Relaxed structures from a DFT study of P on Si's site in Si2ON2 (Cmc21)

They can include metastable forms and reference structures, such as a clean host or a free molecule. Learned potentials proposed many of the starting structures, and made any amorphous part.

A periodic cell (N32O16PSi31, charge -3), relaxed in r2SCAN:
80
Lattice="8.8846 -5.5009 0 -8.8846 -5.5009 0 0 -5.5009 -9.712" pbc="T T T"
Si -2.826 -13.042 -9.689
Si 2.982 -12.872 -9.705
Si -1.665 -10.199 -9.698
Si 7.7 -10.378 -9.595
O -4.431 -12.71 -9.481
O -0.073 -9.871 -9.515
N -7.083 -11.578 -9.106
N -2.287 -14.52 -8.956
N 1.972 -11.624 -8.98
N -2.629 -8.979 -8.955
N 2.39 -8.835 -9.004
N -1.88 -6.35 -8.965
N -1.961 -11.73 -8.949
N -5.823 -8.794 -8.913
O -0.22 -4.997 -7.984
Si 1.3 -6.063 -7.421
Si -1.536 -11.859 -7.287
Si 1.637 -11.783 -7.306
Si 6.05 -9.131 -7.318
Si -5.877 -9.017 -7.307
Si 2.834 -8.929 -7.344
Si -1.396 -6.26 -7.305
O 4.427 -9.283 -7.22
Si -2.865 -9.064 -7.238
O 0.054 -12.126 -7.065
O -4.375 -9.417 -6.736
O 0.031 -6.905 -6.718
N 1.969 -10.237 -6.572
N 2.499 -7.407 -6.641
N -2.436 -13.12 -6.528
N 2.561 -12.996 -6.526
N -1.907 -10.345 -6.547
N -6.897 -10.216 -6.541
N -2.444 -7.568 -6.534
N 6.717 -10.42 -6.429
Si 2.827 -7.346 -4.965
Si -1.569 -10.208 -4.867
Si 1.595 -10.126 -4.901
Si -2.824 -7.455 -4.878
Si 5.999 -7.455 -4.877
Si -5.971 -7.393 -4.875
Si 1.565 -4.616 -4.903
Si -1.627 -4.711 -4.847
O 4.427 -7.112 -4.678
O -0.039 -4.349 -4.676
O 0.008 -9.917 -4.628
O -4.396 -7.131 -4.575
N 2.01 -11.63 -4.157
N -1.983 -11.71 -4.115
N -2.452 -8.962 -4.085
N 6.35 -8.959 -4.088
N -6.419 -8.877 -4.101
N 2.445 -8.845 -4.14
N -1.94 -6.215 -4.063
N 1.959 -6.114 -4.114
Si -7.341 -6.334 -2.517
O -0.001 -12.314 -2.372
Si -2.806 -9.162 -2.397
Si 2.774 -9.035 -2.435
Si -1.588 -6.36 -2.404
Si 7.309 -6.381 -2.441
Si 1.588 -6.281 -2.44
Si -2.94 -3.615 -2.431
Si 2.891 -3.536 -2.441
O -4.422 -9.402 -2.218
O 4.355 -9.417 -2.238
O 0.005 -6.584 -2.18
N 1.757 -10.298 -1.809
N -2.449 -7.638 -1.653
N 6.405 -7.644 -1.69
N -6.346 -7.502 -1.725
N 2.476 -7.528 -1.674
N -2.05 -4.874 -1.655
N 1.935 -4.759 -1.688
N -1.886 -10.395 -1.65
P 1.029 -10.134 -0.234
O 4.507 -6.755 -0.02
Si 1.532 -4.63 -0.015
Si -2.903 -1.923 -0.024
Si 2.821 -1.818 -0.031

A periodic cell (N32O16PSi31, charge -2, atomic moments summing to 0.5 μB), relaxed in r2SCAN with forces of up to 0.37 eV/Å left:
80
Lattice="8.8846 -5.5009 0 -8.8846 -5.5009 0 0 -5.5009 -9.712" pbc="T T T"
Si -2.801 -13.012 -9.683
Si -1.622 -10.188 -9.705
O -4.406 -12.696 -9.46
O 4.418 -12.557 -9.548
Si 7.723 -10.324 -9.548
O -0.039 -9.844 -9.526
N -7.033 -11.583 -9.087
N 2.529 -14.422 -8.981
N 1.946 -11.633 -8.993
N -2.568 -8.971 -8.963
N 2.419 -8.842 -9.012
N -1.947 -6.283 -8.961
N -2.258 -14.478 -8.937
N -1.938 -11.705 -8.946
O -0.211 -4.974 -8.029
Si 2.855 -8.947 -7.35
Si 1.312 -6.149 -7.398
Si -1.554 -11.83 -7.276
Si 1.612 -11.772 -7.314
Si -6.017 -9.06 -7.334
Si -2.876 -9.052 -7.267
Si 6.067 -9.105 -7.302
Si -1.423 -6.266 -7.307
O 4.445 -9.279 -7.22
O 0.036 -12.087 -7.04
O -4.447 -9.381 -6.994
O 0.001 -6.944 -6.766
N 2.528 -13.021 -6.564
N 1.988 -10.248 -6.579
N 2.488 -7.431 -6.638
N -2.435 -13.096 -6.513
N -6.936 -10.271 -6.53
N -1.964 -10.33 -6.524
N -2.467 -7.564 -6.534
N 6.753 -10.4 -6.43
Si 2.84 -7.351 -4.962
Si -1.57 -10.187 -4.856
Si 1.6 -10.136 -4.911
Si -5.976 -7.407 -4.901
Si -2.826 -7.44 -4.872
Si 6.01 -7.426 -4.859
Si 1.558 -4.632 -4.886
Si -1.621 -4.69 -4.837
O 4.431 -7.088 -4.676
O 0.016 -9.899 -4.649
O -4.407 -7.131 -4.608
O -0.032 -4.338 -4.65
N 2.007 -11.644 -4.163
N 2.473 -8.865 -4.156
N -1.971 -11.683 -4.085
N -6.392 -8.897 -4.115
N -2.443 -8.939 -4.072
N 6.367 -8.93 -4.08
N -1.947 -6.195 -4.063
N 1.948 -6.134 -4.118
Si 2.82 -9.036 -2.469
Si -7.302 -6.345 -2.511
Si 1.578 -6.283 -2.452
Si 2.932 -3.554 -2.454
Si -2.771 -9.137 -2.378
Si -1.587 -6.335 -2.406
Si 7.34 -6.345 -2.413
Si -2.906 -3.577 -2.422
O 0.03 -12.287 -2.33
O -4.384 -9.426 -2.203
O 4.391 -9.382 -2.214
O 0.004 -6.575 -2.172
N 1.871 -10.314 -1.771
N 6.389 -7.587 -1.671
N -6.31 -7.52 -1.73
N 2.458 -7.545 -1.695
N -2.017 -4.839 -1.659
N 1.963 -4.771 -1.701
N -1.803 -10.343 -1.617
N -2.449 -7.605 -1.646
P 1.161 -10.183 -0.214
Si 2.843 -7.433 -0.01
Si 1.552 -4.624 -0.034
Si -2.9 -1.935 0.001
Si 2.866 -1.837 -0.039

A periodic cell (N32O16PSi31, charge -5), relaxed in r2SCAN with forces of up to 0.18 eV/Å left:
80
Lattice="8.8846 -5.5009 0 -8.8846 -5.5009 0 0 -5.5009 -9.712" pbc="T T T"
Si 2.914 -12.96 -9.709
Si -1.602 -10.153 -9.651
Si 2.821 -7.396 -9.667
Si -2.848 -7.34 -9.706
Si -2.862 -12.965 -9.643
O 4.476 -12.422 -9.618
Si 7.611 -10.18 -9.587
O -0.008 -9.861 -9.473
O -4.432 -12.657 -9.414
N 1.793 -6.309 -9.091
N 1.932 -11.697 -8.99
N 2.56 -8.993 -8.993
N -6.121 -8.896 -8.969
N -2.332 -14.393 -8.88
N -1.962 -11.668 -8.894
N 6.97 -11.703 -8.866
N -2.532 -8.907 -8.9
O -0.091 -15.517 -8.367
Si 1.039 -5.613 -7.846
Si -5.946 -9.047 -7.366
Si 1.637 -11.817 -7.306
Si 6.075 -9.092 -7.256
Si 2.948 -9.025 -7.296
Si -1.547 -11.842 -7.23
O 4.522 -9.507 -7.183
Si -2.861 -9.087 -7.217
Si -1.557 -6.324 -7.211
O 0.043 -12.122 -7.031
O -4.405 -9.405 -6.859
O 0.016 -6.598 -6.923
N 2.569 -13.035 -6.554
N 2.042 -10.327 -6.558
N -6.964 -10.22 -6.616
N -1.926 -10.336 -6.476
N 2.751 -7.606 -6.514
N -2.442 -13.087 -6.432
N 6.846 -10.366 -6.407
N -2.448 -7.6 -6.447
Si 1.575 -4.733 -4.958
Si 1.689 -10.162 -4.884
Si -6.014 -7.458 -4.892
Si 2.971 -7.439 -4.916
Si -1.476 -10.176 -4.801
O 0.1 -9.814 -4.779
Si -2.843 -7.48 -4.786
Si -1.601 -4.701 -4.785
Si 6.096 -7.387 -4.738
O -4.427 -7.211 -4.582
O -0.009 -4.454 -4.622
O 4.532 -7.054 -4.458
N -6.466 -8.946 -4.151
N 2.009 -11.698 -4.148
N 2.588 -8.932 -4.091
N 1.998 -6.197 -4.131
N -1.818 -11.661 -4.024
N -2.402 -8.954 -4.019
N 6.423 -8.932 -4.013
N -2.006 -6.192 -4.016
Si -7.295 -6.428 -2.457
Si 1.591 -6.32 -2.465
Si 2.834 -3.564 -2.479
O -4.49 -9.397 -2.396
Si 2.814 -9.096 -2.39
Si -1.608 -6.35 -2.357
O 0.113 -1.638 -2.392
Si -2.892 -9.161 -2.344
Si 7.57 -6.202 -2.289
Si -2.861 -3.537 -2.338
O -0.009 -6.559 -2.213
O 4.426 -9.374 -2.121
N 1.721 -10.317 -1.886
P -0.016 -9.891 -1.708
N -6.253 -7.561 -1.704
N 2.47 -7.56 -1.687
N 1.932 -4.806 -1.695
N -2.517 -7.601 -1.618
N 6.534 -7.581 -1.611
N -2.009 -4.85 -1.596
N 6.532 -4.952 -1.437
Si 1.594 -4.675 -0.004

A periodic cell (N32O16PSi31, charge -4, atomic moments summing to 0.5 μB), relaxed in r2SCAN with forces of up to 0.19 eV/Å left:
80
Lattice="8.8846 -5.5009 0 -8.8846 -5.5009 0 0 -5.5009 -9.712" pbc="T T T"
Si -2.794 -13.064 -9.691
Si 2.945 -12.9 -9.702
Si -1.633 -10.219 -9.698
Si 2.857 -7.37 -9.678
O 4.501 -12.358 -9.602
O -4.375 -12.772 -9.49
Si 7.721 -10.328 -9.545
O -0.048 -9.868 -9.516
N -6.983 -11.734 -9.046
N 1.943 -11.656 -8.982
N -2.6 -9.001 -8.958
N 2.494 -8.946 -8.992
N -1.847 -6.357 -8.994
N -2.291 -14.527 -8.927
N -1.932 -11.747 -8.947
N -6.053 -8.834 -8.946
O -0.217 -5.004 -8.041
Si 1.304 -6.044 -7.53
Si -1.544 -11.874 -7.278
Si 1.628 -11.797 -7.3
Si 6.05 -9.151 -7.298
Si -5.948 -9.036 -7.336
Si 2.858 -8.966 -7.312
Si -1.361 -6.266 -7.323
O 4.448 -9.356 -7.157
Si -2.867 -9.075 -7.247
O 0.042 -12.133 -7.042
O -4.404 -9.392 -6.834
O 0.062 -6.889 -6.733
N 2.546 -7.469 -6.599
N -2.437 -13.136 -6.515
N 2.539 -13.008 -6.51
N -1.933 -10.365 -6.535
N 1.973 -10.273 -6.542
N -6.92 -10.231 -6.548
N -2.428 -7.582 -6.542
N 6.752 -10.435 -6.429
Si 2.867 -7.357 -4.966
Si -1.558 -10.223 -4.858
Si 1.609 -10.133 -4.866
Si -2.832 -7.471 -4.889
Si 6.021 -7.474 -4.859
Si 1.572 -4.633 -4.914
Si -5.999 -7.383 -4.85
Si -1.614 -4.739 -4.844
O -0.033 -4.371 -4.656
O 0.013 -9.895 -4.635
O -4.405 -7.139 -4.596
O 4.465 -7.098 -4.627
N -1.923 -11.746 -4.113
N 2.007 -11.621 -4.07
N -2.467 -8.984 -4.094
N 6.353 -8.99 -4.082
N -6.436 -8.876 -4.1
N 2.49 -8.848 -4.145
N -1.944 -6.241 -4.062
N 1.997 -6.112 -4.126
Si 2.804 -9.001 -2.455
Si 1.636 -6.25 -2.46
Si -2.822 -9.178 -2.4
Si -1.557 -6.383 -2.409
Si 7.286 -6.391 -2.414
Si -7.343 -6.261 -2.378
Si -2.942 -3.656 -2.424
Si 2.875 -3.495 -2.437
O -0.012 -12.248 -2.231
O 4.355 -9.484 -2.225
O -4.439 -9.368 -2.238
O 0.045 -6.522 -2.232
N 1.647 -10.131 -1.834
N -2.408 -7.663 -1.656
N 6.378 -7.676 -1.69
N -6.322 -7.479 -1.694
N 2.6 -7.459 -1.723
N -2.036 -4.901 -1.651
N 1.945 -4.74 -1.687
N -2.011 -10.452 -1.639
P 0.54 -9.242 -0.792
Si 1.562 -4.648 -0.008
Si -2.885 -1.944 -0.015

A periodic cell (N32O16PSi31, charge -3), relaxed in r2SCAN with forces of up to 0.40 eV/Å left:
80
Lattice="8.8846 -5.5009 0 -8.8846 -5.5009 0 0 -5.5009 -9.712" pbc="T T T"
Si -2.785 -12.995 -9.688
Si -1.578 -10.175 -9.711
Si -2.91 -7.439 -9.704
Si 2.886 -7.378 -9.685
O -4.366 -12.711 -9.478
Si 7.722 -10.243 -9.503
O 0.003 -9.832 -9.53
O 4.379 -12.727 -9.437
N 2.223 -14.401 -9.051
N -6.954 -11.771 -8.979
N 6.908 -11.752 -8.999
N -1.922 -11.685 -8.95
N 1.922 -11.655 -9.006
N -2.513 -8.962 -8.976
N 2.543 -8.964 -9.005
N -2.296 -14.447 -8.922
O -0.328 -4.933 -8.036
Si -6.142 -9.123 -7.41
Si 1.455 -6.306 -7.403
Si -1.361 -6.206 -7.356
Si -1.587 -11.808 -7.276
Si 1.587 -11.797 -7.323
Si 6.079 -9.102 -7.284
Si -2.916 -9.031 -7.302
Si 2.895 -9.023 -7.33
O -4.523 -9.347 -7.217
O 4.476 -9.317 -7.143
O 0.004 -12.038 -7.035
O 0.029 -6.937 -6.8
N 2.446 -13.083 -6.574
N 2.018 -10.312 -6.554
N -2.473 -7.559 -6.558
N 2.522 -7.535 -6.578
N -2.428 -13.088 -6.499
N -6.939 -10.342 -6.539
N -2.043 -10.325 -6.515
N 6.741 -10.406 -6.408
Si -1.577 -10.168 -4.862
Si 1.607 -10.157 -4.889
Si -6.023 -7.414 -4.899
Si -2.841 -7.425 -4.903
Si 2.882 -7.379 -4.939
Si 1.566 -4.658 -4.904
Si 6.041 -7.419 -4.841
Si -1.616 -4.697 -4.836
O 0.016 -9.869 -4.699
O -4.437 -7.132 -4.665
O 4.465 -7.074 -4.644
O -0.023 -4.356 -4.646
N 2.519 -8.888 -4.168
N -1.933 -11.674 -4.074
N 1.984 -11.649 -4.09
N -6.399 -8.91 -4.12
N -2.45 -8.921 -4.08
N 6.389 -8.925 -4.068
N -1.96 -6.196 -4.061
N 1.978 -6.145 -4.139
Si 2.856 -9.018 -2.493
Si 1.631 -6.257 -2.477
Si 2.932 -3.511 -2.451
Si -2.763 -9.109 -2.381
Si -7.311 -6.272 -2.376
Si -1.548 -6.33 -2.416
Si 7.328 -6.323 -2.381
Si -2.9 -3.586 -2.416
O 4.404 -9.459 -2.212
O -4.378 -9.386 -2.219
O -8.868 -6.739 -2.205
O 0.052 -6.54 -2.225
N 1.752 -10.145 -1.78
N 2.636 -7.459 -1.776
N 6.335 -7.571 -1.681
N -6.297 -7.498 -1.7
N -1.969 -4.826 -1.666
N 1.982 -4.752 -1.712
N -1.816 -10.319 -1.617
N -2.406 -7.588 -1.647
P 0.875 -9.305 -0.5
Si 2.795 -7.431 -0.049
Si 1.589 -4.636 -0.04

A periodic cell (N32O16PSi31, charge -1), relaxed in r2SCAN with forces of up to 0.34 eV/Å left:
80
Lattice="8.8846 -5.5009 0 -8.8846 -5.5009 0 0 -5.5009 -9.712" pbc="T T T"
Si -2.953 -12.854 -9.683
Si -1.554 -10.143 -9.694
Si -2.888 -7.408 -9.698
O 4.389 -12.747 -9.544
O -4.523 -12.489 -9.472
Si 7.297 -10.111 -9.535
O 0.032 -9.878 -9.481
N 2.367 -14.51 -9.006
N -7.101 -11.651 -9.048
N 1.957 -11.72 -9.01
N 2.497 -8.916 -9.016
N -2.613 -14.361 -8.922
N -1.987 -11.634 -8.933
N 6.783 -11.636 -8.89
N -2.443 -8.892 -8.927
O -0.179 -15.389 -8.711
Si -6.059 -9.138 -7.356
Si 1.475 -6.318 -7.353
Si 1.584 -11.851 -7.337
Si -1.574 -11.792 -7.271
Si -2.884 -9.061 -7.273
Si 2.836 -9.054 -7.338
Si -1.641 -6.292 -7.251
Si 5.974 -9.016 -7.238
O 0.001 -12.124 -7.075
O -4.464 -9.427 -7.137
O 4.401 -9.321 -6.999
O -0.078 -6.667 -7.004
N 2.497 -13.115 -6.596
N -6.949 -10.361 -6.557
N 1.954 -10.335 -6.6
N 2.438 -7.554 -6.593
N -2.476 -13.022 -6.489
N -1.954 -10.289 -6.493
N 6.851 -10.293 -6.48
N -2.54 -7.56 -6.491
Si 1.617 -10.208 -4.915
Si -6.017 -7.491 -4.921
Si 2.879 -7.442 -4.924
Si 1.579 -4.725 -4.891
Si -1.535 -10.121 -4.829
Si -2.873 -7.402 -4.819
Si 6.045 -7.345 -4.816
Si -1.579 -4.634 -4.843
O 4.448 -7.062 -4.664
O 0.052 -9.832 -4.646
O -4.46 -7.149 -4.604
O 0.012 -4.382 -4.637
N 1.923 -11.757 -4.22
N 2.587 -8.979 -4.193
N -6.349 -9.005 -4.148
N 6.494 -8.835 -4.076
N 1.926 -6.239 -4.139
N -2.001 -6.122 -4.07
N -1.941 -11.597 -4.027
N -2.417 -8.875 -4.038
Si 2.975 -9.138 -2.503
Si 1.556 -6.392 -2.469
Si -7.173 -6.336 -2.508
Si 2.914 -3.646 -2.468
Si -2.814 -9.049 -2.364
Si -1.601 -6.286 -2.407
Si 7.42 -6.227 -2.358
Si -2.748 -3.468 -2.412
O 0.111 -12.04 -2.219
O -4.386 -9.461 -2.209
O 4.567 -9.16 -2.23
O -0.031 -6.646 -2.213
N 2.387 -10.505 -1.786
N -6.387 -7.662 -1.733
N 2.428 -7.663 -1.734
N 1.981 -4.887 -1.717
N -1.913 -4.766 -1.655
N -1.827 -10.225 -1.557
N -2.545 -7.505 -1.637
N 6.526 -7.493 -1.616
P 1.242 -10.104 -0.097
Si 2.802 -7.522 -0.07
Si 2.8 -1.862 -0.067
Si 1.605 -4.698 -0.047

A periodic cell (N32O16PSi31, charge -1), relaxed in r2SCAN with forces of up to 0.29 eV/Å left:
80
Lattice="8.8846 -5.5009 0 -8.8846 -5.5009 0 0 -5.5009 -9.712" pbc="T T T"
Si -2.882 -12.896 -9.684
Si -1.575 -10.148 -9.7
O 4.338 -12.746 -9.526
O -4.465 -12.565 -9.459
Si 7.382 -10.197 -9.516
O 0.012 -9.844 -9.505
N -7.015 -11.661 -9.051
N 2.379 -14.521 -9.024
N 1.907 -11.712 -9.005
N 6.727 -11.695 -8.955
N -2.497 -8.925 -8.959
N 2.485 -8.923 -9.008
N -2.487 -14.375 -8.927
N -1.957 -11.648 -8.938
O 8.481 -10.307 -8.269
Si -6.042 -9.124 -7.351
Si -1.443 -6.159 -7.374
Si -1.589 -11.782 -7.265
Si 1.564 -11.836 -7.322
Si 2.863 -9.054 -7.335
Si -2.852 -8.998 -7.276
Si 1.496 -6.32 -7.343
Si 6.016 -9.037 -7.248
O -4.448 -9.356 -7.121
O 4.429 -9.337 -7.089
O -0.011 -12.105 -7.035
O 0.008 -6.827 -6.924
N 2.473 -13.104 -6.591
N -6.917 -10.357 -6.553
N 1.97 -10.328 -6.583
N 2.508 -7.544 -6.596
N -2.489 -13.022 -6.493
N -1.965 -10.278 -6.503
N -2.443 -7.508 -6.543
N 6.794 -10.318 -6.431
Si 1.61 -10.196 -4.908
Si -5.981 -7.467 -4.923
Si -2.817 -7.386 -4.887
Si 2.879 -7.425 -4.92
Si 1.578 -4.698 -4.895
Si -1.55 -10.129 -4.841
Si 6.035 -7.366 -4.819
Si -1.591 -4.645 -4.838
O -4.419 -7.137 -4.663
O 0.009 -4.353 -4.655
O 0.045 -9.872 -4.636
O 4.444 -7.079 -4.617
N 1.981 -11.718 -4.168
N 2.544 -8.956 -4.164
N -6.346 -8.974 -4.142
N -2.412 -8.873 -4.058
N 6.451 -8.861 -4.07
N 1.931 -6.213 -4.138
N -1.967 -6.135 -4.061
N -1.951 -11.613 -4.041
Si 2.916 -9.1 -2.487
Si -7.242 -6.371 -2.493
Si 1.557 -6.348 -2.472
Si 2.944 -3.626 -2.47
Si -2.777 -9.059 -2.377
Si -1.593 -6.293 -2.409
Si 7.366 -6.269 -2.368
Si -2.818 -3.517 -2.42
O 0.062 -12.151 -2.216
O -4.363 -9.451 -2.206
O 4.492 -9.326 -2.215
O -0.015 -6.618 -2.182
N 2.13 -10.413 -1.714
N -6.336 -7.617 -1.73
N 2.423 -7.63 -1.728
N 6.408 -7.517 -1.657
N 1.989 -4.851 -1.713
N -1.938 -4.78 -1.659
N -1.785 -10.247 -1.575
N -2.509 -7.524 -1.641
P 1.382 -10.185 -0.15
Si 2.768 -7.497 -0.057
Si 2.86 -1.903 -0.051
Si 1.579 -4.683 -0.047
Si -2.948 -1.941 -0.002

A periodic cell (N32O16PSi31, charge -3), relaxed in r2SCAN with forces of up to 0.29 eV/Å left:
80
Lattice="8.8846 -5.5009 0 -8.8846 -5.5009 0 0 -5.5009 -9.712" pbc="T T T"
Si -2.755 -13.025 -9.674
Si -1.576 -10.19 -9.705
Si -2.908 -7.456 -9.7
Si 2.905 -7.38 -9.683
O -4.339 -12.754 -9.47
Si 7.76 -10.287 -9.491
O 0.003 -9.838 -9.534
O 4.381 -12.741 -9.436
N 2.21 -14.392 -9.048
N -6.936 -11.76 -9.007
N 6.908 -11.773 -8.981
N 1.93 -11.647 -9.002
N -2.511 -8.978 -8.964
N 2.546 -8.96 -9.005
N -2.235 -14.474 -8.901
N -1.909 -11.702 -8.942
O -0.239 -5.056 -8.023
Si 1.355 -6.232 -7.466
Si -6.149 -9.121 -7.407
Si -1.577 -11.827 -7.266
Si 1.6 -11.789 -7.317
Si -2.93 -9.059 -7.294
Si 6.085 -9.12 -7.279
Si 2.891 -8.993 -7.326
Si -1.399 -6.267 -7.325
O -4.534 -9.374 -7.219
O 4.479 -9.318 -7.149
O 0.016 -12.043 -7.029
O 0.005 -6.994 -6.786
N 2.465 -13.075 -6.571
N 2.021 -10.301 -6.555
N 2.508 -7.505 -6.596
N -2.42 -13.108 -6.492
N -6.969 -10.32 -6.536
N -2.048 -10.345 -6.508
N -2.507 -7.579 -6.549
N 6.761 -10.417 -6.408
Si 2.87 -7.371 -4.964
Si -1.576 -10.184 -4.855
Si 1.608 -10.151 -4.891
Si -6.022 -7.41 -4.893
Si -2.849 -7.446 -4.886
Si 1.56 -4.653 -4.897
Si 6.033 -7.432 -4.838
Si -1.617 -4.71 -4.826
O 0.013 -9.881 -4.697
O -4.437 -7.138 -4.639
O 4.46 -7.08 -4.65
O -0.03 -4.361 -4.619
N 2.51 -8.877 -4.168
N -1.93 -11.693 -4.069
N 1.987 -11.643 -4.089
N -6.396 -8.908 -4.119
N -2.45 -8.939 -4.071
N 6.375 -8.942 -4.064
N -1.962 -6.213 -4.056
N 1.981 -6.139 -4.139
Si 2.847 -9.011 -2.495
Si 1.633 -6.251 -2.478
Si 2.941 -3.512 -2.451
Si -2.754 -9.134 -2.37
Si -7.3 -6.274 -2.372
Si -1.546 -6.345 -2.409
Si 7.34 -6.342 -2.378
Si -2.908 -3.601 -2.409
O 4.393 -9.459 -2.207
O -4.371 -9.402 -2.212
O -8.856 -6.755 -2.201
O 0.054 -6.537 -2.225
N 1.744 -10.142 -1.782
N 2.628 -7.456 -1.768
N 6.347 -7.589 -1.673
N -6.27 -7.494 -1.703
N -1.983 -4.846 -1.658
N 1.985 -4.748 -1.71
N -1.806 -10.344 -1.606
N -2.388 -7.615 -1.637
P 0.87 -9.291 -0.51
Si 2.796 -7.426 -0.043
Si 1.594 -4.63 -0.038

A periodic cell (N64O32PSi63, charge -3), relaxed in r2SCAN:
160
Lattice="-8.8846 0 9.712 8.8846 0 9.712 -8.8846 11.0019 0" pbc="T T T"
N -6.413 7.646 0.724
N -2.251 1.991 0.768
O -0.238 0.481 1.721
Si -7.613 10.424 2.296
Si -2.796 1.863 2.406
Si -1.55 4.645 2.431
Si -6.053 7.561 2.409
Si -10.299 10.236 2.401
O -4.478 7.142 2.651
O -8.879 9.569 2.982
N -6.39 9.083 3.083
N 1.975 0.765 3.176
N -2.448 3.387 3.191
N -6.934 6.247 3.162
N -2.144 0.576 3.302
Si 1.565 0.872 4.816
Si -1.576 6.308 4.848
Si -7.304 6.362 4.837
Si -11.72 9.072 4.818
Si -6.056 9.152 4.754
Si -1.61 0.789 4.881
Si -2.845 3.54 4.854
Si -5.994 3.591 4.863
Si -2.894 9.066 4.851
O -0.028 1.152 5.072
O -4.413 3.903 5.087
O -8.883 6.625 5.107
O -4.463 9.392 5.073
N -2.513 2.047 5.647
N -6.383 2.089 5.616
N 2.477 2.102 5.632
N -1.916 4.789 5.606
N -6.9 4.853 5.605
N -2.514 7.541 5.596
N -6.419 7.634 5.573
N -6.941 10.371 5.602
N -10.825 10.287 5.659
Si -6.035 7.458 7.242
Si -6.076 1.922 7.331
Si -2.911 1.897 7.305
Si 2.9 1.937 7.284
Si -1.55 4.636 7.281
Si -7.277 4.684 7.289
Si 1.605 4.695 7.289
Si -11.749 7.409 7.281
Si -2.885 7.389 7.272
Si -1.586 10.138 7.285
Si -10.467 10.157 7.317
Si -7.313 10.211 7.262
O -4.488 1.57 7.532
O 4.47 1.59 7.532
O 0.034 4.347 7.528
O -8.859 4.366 7.508
O -4.468 7.085 7.477
O -8.881 9.879 7.561
N -7.12 0.673 7.92
N 1.933 0.718 8.04
N -2.444 3.383 8.047
N 2.555 3.465 8.039
N -1.95 6.144 8.027
N -10.842 6.158 8.046
N -6.951 6.216 8.023
N 1.953 6.213 8.031
N -2.531 8.89 8.021
N -6.395 8.961 8.019
N -1.995 0.653 8.071
N -6.368 3.45 8.056
N -11.383 8.906 8.065
P -7.861 0.857 9.495
Si -1.634 0.833 9.74
Si 1.536 0.855 9.706
Si -11.638 3.459 9.733
Si -5.867 3.603 9.743
Si -2.865 3.613 9.709
Si 2.932 3.588 9.712
O -4.345 4.257 9.739
Si -10.472 6.308 9.718
Si -7.314 6.319 9.705
Si -1.565 6.297 9.706
Si 1.599 6.37 9.707
Si -2.894 9.025 9.705
Si -11.807 9.075 9.726
Si -6.041 9.086 9.695
Si -14.984 9.193 9.69
Si 7.699 0.62 9.832
O -8.897 6.644 9.946
O 0.011 6.631 9.93
O -13.376 9.439 9.945
O -4.47 9.361 9.943
O -0.047 1.155 9.959
O 4.529 3.754 9.976
N -16.014 10.403 10.326
N -2.53 7.496 10.446
N -2.574 2.077 10.496
N 2.445 2.106 10.46
N -5.777 2.182 10.531
N -10.811 4.793 10.473
N -6.909 4.828 10.463
N -1.845 4.773 10.468
N 2.038 4.866 10.463
N -11.411 7.554 10.466
N -6.422 7.587 10.458
N -1.955 10.18 10.458
N -10.854 10.307 10.483
N -6.95 10.346 10.452
Si -5.88 1.96 12.136
Si 2.886 1.957 12.115
Si -7.269 4.669 12.134
Si -1.525 4.666 12.148
Si 1.628 4.726 12.134
Si -11.782 7.411 12.141
Si -6.001 7.427 12.119
Si -2.849 7.433 12.14
Si -10.444 10.161 12.147
Si -7.291 10.192 12.132
O 4.466 1.661 12.243
Si -2.874 1.917 12.196
O -8.855 4.38 12.394
O 0.058 4.371 12.382
O -4.436 7.087 12.365
O -8.862 9.837 12.368
O -4.368 1.583 12.717
N -1.884 0.676 12.889
N 1.968 0.709 12.88
N -2.442 3.428 12.921
N -6.343 3.475 12.929
N 2.533 3.466 12.892
N -10.857 6.157 12.891
N -6.939 6.205 12.886
N -1.936 6.167 12.897
N -11.366 8.912 12.896
N -6.352 8.949 12.864
N -2.483 8.927 12.875
Si -5.983 9.083 14.538
Si -1.561 0.804 14.577
Si 1.597 0.842 14.561
Si -5.995 3.594 14.58
Si -2.849 3.551 14.593
Si -7.304 6.339 14.555
Si -1.57 6.315 14.569
O 0.017 1.124 14.806
O -8.887 6.647 14.791
O -4.417 9.385 14.807
O -4.416 3.893 14.86
N -2.465 2.046 15.347
N -6.912 4.849 15.334
N -1.933 4.805 15.335
N -6.384 7.585 15.307
N -2.49 7.556 15.326
N -10.854 10.301 15.314
N -6.921 10.315 15.263
Si -7.365 10.143 16.921
Si -2.803 1.848 17.042
Si -1.556 4.65 17.004
Si -6.01 7.456 16.985
O -8.908 9.673 17.084
O -4.443 7.099 17.226
N -6.375 8.972 17.708
N -1.879 0.622 17.782
N -2.438 3.385 17.76
